Computed values

rev-vdW-DF2 predicts that a Hg-on-Zn substitution (Hg_Zn) in Mg3 Pt4 Zn1 (No. 12) (1 out of 4) has a density of electronic states g(E) within roughly 0.4 eV on either side of the Fermi level of 0.253 states/eV per atom.

HSEsol predicts that MgZnSe2 (P3m1) has a computed largest energy gap near the Fermi level of 2.628 eV and a computed occupied-unoccupied gap of 2.628 eV.

r²SCAN predicts that a (100)-oriented Ga2 In2 Mg1 surface (No. 127) (slab thickness = 10.8 Å) has a specific surface energy of 0.59 J/m^2.

PBEsol predicts that Mg1 Pb2 S3 (No. 164) has an average electron effective mass of 0.27 m₀.

BEEF-vdW gives Bi1 Cs1 Li1 Tl1 (No. 160) a computed minimum direct energy gap of 0.824 eV.

r²SCAN+D3(BJ)-ATM gives the (010) surface of K2Ti2O5 (C2/m) (7.5 Å film) a computed E_g of 4.11 eV.

PET-OMat-S (machine-learned potential) gives a Br-on-Se substitution (Br_Se) (6-fold site) in Sb2 Se2 Te1 (No. 160) (1 out of 14) (remark: doubtful: it includes the strain energy of another functional's geometry) an energy of substitution of -0.32 eV.

PBEsol gives a Pb-on-As substitution (Pb_As) (4-fold site) in As4 Cd1 (No. 14) (1 out of 24) a density of electronic states g(E) within roughly 0.4 eV on either side of the Fermi level of 0.166 states/eV per atom.

rSCAN predicts that Ir2 Pt12 Rh1 (No. 87) (remark: doubtful: it includes the strain energy of another functional's geometry) has an alloy formation enthalpy from the I4/m parent compounds RhPt4 and IrPt4 of -1.266 meV atom⁻¹.

PBEsol predicts that Mo3 Si8 Ta3 (No. 38) has an atomic volume of 14.3 Å3/atom.

LDA gives a neutral Cu vacancy (next to 12 Cu) in AgCu3 (P4/mmm) (32-atom cell) a density of electronic states g(E) within roughly 0.4 eV on either side of the Fermi level of 0.284 states/eV per atom.

PBEsol gives a neutral Li vacancy (site 4 of 4) in Li4NbFe3O12 (P2) (40-atom cell) (remark: not the ground state) an average outward movement of the atoms coordinating the defect site of 0.022 Å and a maximum displacement of a host atom from its unrelaxed position of 0.172 Å.

HSE06 predicts that B6P5Sb (Cm) has a computed largest energy gap near the Fermi level of 1.202 eV and a computed occupied-unoccupied gap of 1.202 eV.

PBEsol gives Cu1 Ge2 Ni5 (No. 55) a density of electronic states g(E) within roughly 0.4 eV on either side of the Fermi level of 0.504 states/eV per atom.

r²SCAN gives NbGe2 (P6422) a density of electronic states g(E) within roughly 0.2 eV on either side of the Fermi level of 0.383 states/eV per atom.

PBEsol gives a (010)-oriented Cl1 O3 Se1 Tm1 surface (No. 62) (slab thickness = 10.3 Å) a conduction band minimum below the vacuum level of 6.71 eV.

r²SCAN gives Bi2 Br1 Cl1 O8 Sb4 (No. 139) a ΔE_f of -1.33 eV atom⁻¹.

vdW-DF3-opt2 predicts that a Bi-on-Ge substitution (Bi_Ge) (site 2 of 9) in Ge9 Si5 Sn2 (No. 8) (1 out of 27) has a density of electronic states g(E) within roughly 0.4 eV on either side of the Fermi level of 0.171 states/eV per atom.

HSE06 gives a Ni-on-Al substitution (Ni_Al) in beta-Al2TiO5 (No. 63) (1 out of 12) a lattice parameter along the a axis of 3.590 Å, a b-axis length of 9.370 Å, a unit-cell parameter c of 9.671 Å, an average distance from the dopant site to its 6 nearest neighbors of 1.988 Å and a lattice volume change on a per-atom basis of 0.660 %.

PBEsol predicts that Ga1 S3 Se1 Zr2 (No. 12) has a mass per unit volume of 4.400 g/cm^3, an average distance from each atom to its closest neighbor of 2.626 Å, a lattice parameter along the a axis of 12.44 Å, a b-axis length of 7.173 Å, a unit-cell parameter c of 7.233 Å and a conventional unit cell angle β of 90.90 °.

rVV10 gives a two-dimensional crystal of Hf1 S6 V1 Zr1 (No. 8) (number of layers: 1) a total magnetic moment per atom of 0.11 μ_B/atom.

PET-MAD-S 1.6 (machine-learned potential) predicts that a neutral Pt vacancy (V_Pt) in Pt1 Rh2 (No. 62) (rhodium-rich, 24 atoms/cell) has a formation enthalpy of 1.88 eV.

r²SCAN gives a Pt-on-Au substitution (Pt_Au) (site 1 of 3) in Au4 Ba3 (No. 148) (1 out of 16) a lattice parameter along the a axis of 14.99 Å, a unit-cell parameter c of 6.587 Å, an average distance from the dopant site to its 8 nearest neighbors of 3.239 Å and a lattice volume change on a per-atom basis of -0.585 %.

r²SCAN+rVV10+SOC gives Se substituting for As in La2PdZnAs2O2 (P-4m2) (1 in 8) a density of electronic states g(E) within roughly 0.4 eV on either side of the Fermi level of 0.313 states/eV per atom.

HSE06 gives a neutral O vacancy in WTlOBr4 (C2/m) (28-atom cell) a density of electronic states g(E) within roughly 0.4 eV on either side of the Fermi level of 0.444 states/eV per atom.

r²SCAN gives a neutral Cu antisite on the Au site (Cu_Au) (11-fold site) in Al2 Au7 Cu1 (No. 139) (30-atom cell, μ_i = μ_i(pure element)) a formation enthalpy of 0.38 eV.

PET-OMat-S (machine-learned potential) predicts that a (100)-oriented alpha-Mg2C3 surface (slab thickness = 7.9 Å) has a specific surface energy of 1.26 J/m^2.

DSH gives a Mo-on-W substitution (Mo_W) in wurtzite-derived Zn3WN4 (1 out of 4) a computed largest energy gap near the Fermi level of 4.042 eV and a computed occupied-unoccupied gap of 4.042 eV. As measured, undoped Zn3WN4 (Pmn21) has a band gap of 4.0 eV (powder, diffuse reflectance).

r²SCAN gives Cl5 Cr2 F2 I1 Tl4 (No. 12) a ⟨d_NN⟩ for Cl of 2.535 Å and a ⟨d_NN⟩ for I of 2.890 Å.

LDA gives S4 Se2 Sn3 (No. 12) a Voigt–Reuss–Hill shear modulus of 23.75 GPa, an E_VRH of 59.37 GPa and a ν_VRH of 0.250.

r²SCAN gives the neutral vanadium self-interstitial in In3 Mg2 S8 V1 (No. 166) (cell size N_atoms = 28) a density of electronic states g(E) within roughly 0.4 eV on either side of the Fermi level of 0.171 states/eV per atom, a spin polarization around the Fermi energy of 64.57 %, a M_tot per cell of 7.004 Bohr magnetons and a maximum spin magnetic moment on a single atom of 2.302 Bohr magnetons.

r²SCAN predicts that the (001) surface of BaCa2Sn (Cmcm) (4.5 Å film) has a specific surface energy of 0.58 J/m^2.